Calculated properties

Compound  Symmetry  measured  Functional  Computed band gap [eV]
In31GaSe32S16  Cm  -  HSEsol  2.29
Ba₂SiTe₂S₂  P2₁/m  -  HSE06  2.29
Mg₅GaSn  C2/m  -  r²SCAN  0.00
NaZn₂InTe₄  I4̄2m  -  HSE06+D3  2.07
Ag₂HgSiSeS₃  Cm  -  G0W0 with spin-orbit coupling  1.41
Zn₂GeS₄  I4̄  -  DD-RSH-CAM with spin-orbit coupling  3.64
BaSr7Cu16Si8Se32  I222  -  r²SCANh  1.94
ordered CdSe₀.₅S₀.₅  P3m1  -  HSE06+D3  1.78
AgHf₈Zr₇O₃₂  P1  -  r²SCAN  0.72
Zr₃GeN₂  P6₃/mmc  -  r²SCAN  0.00
melilite-type strontium magnesium disilicate  -  optical gap 7.0 eV (roughly, between 10 K and room temperature, from the excitation spectra of Eu²⁺)  G0W0 with spin-orbit coupling  7.73
Mg₂CdTeSe₂  Cmc2₁  -  HSEsol  2.74
SrSeO4  P21/c  -  HSE06  6.07
La₈Ge₅Se  I4̄  -  r²SCAN  0.00
LiSb3O4I2  Amm2  -  DD-RSH-CAM with spin-orbit coupling  2.20
NbSn  P6₃/mmc  -  r²SCAN  0.00